Simulation summary

2H-AlN, pressure: 10 GPa by PW91 → calculated Eg^dir 4.594 eV [expt.: AlN (adamantine, P63mc) at ambient pressure: band gap 6.2 eV (300 K)]
BeZnS2 (P3m1) by LDA (VWN) → calculated Eg^dir 3.052 eV
rock salt RbCl (Fm-3m) by GW (G₀W₀@PBE) → calculated Eg^dir 7.862 eV [expt.: band gap 8.2 eV (rocksalt, 80 K, direct, Γ15(3/2)-Γ1 interband threshold, optical absorption)]
PbMgSe2 (R-3m) by DFT (PBEsol) → calculated Eg^dir 0.817 eV
2H-SiC (P63mc), started as wurtzite by LDA (VWN) → calculated Eg^dir 3.878 eV [expt.: SiC (cubic, F-43m): smallest direct gap 6.0 eV (300 K)]
wurtzite GaN by PBE0 → calculated Eg^dir 3.935 eV [expt.: band gap 3.39 eV (2H, 300 K)]
fluorite-type SrCl2 (Fm-3m) by GW (G₀W₀@PBEsol) → calculated Eg^dir 8.044 eV [expt.: band gap 7.5 eV (Cl K and L2)]
SrAs2O6 (P-31m) by GW (G₀W₀@PBEsol) → calculated Eg^dir 6.177 eV